hexagonal MnCoGe in P63/mmc; r2SCAN; magnetic moment: 1.4 Bohr magnetons per atom [lab value: saturation moment per atom 0.9267 μB (hexagonal Ni2In-type, literature measurement)]
cubic RbB₆ in #221; r2SCAN; magnetic moment: 0.0 Bohr magnetons per atom
BI3 in P63/m; r2SCAN+rVV10; magnetic moment: 0.0 Bohr magnetons per atom
rhombohedral GaSiSe₃ in #148; HSE06+D3; magnetic moment: 0.0 Bohr magnetons per atom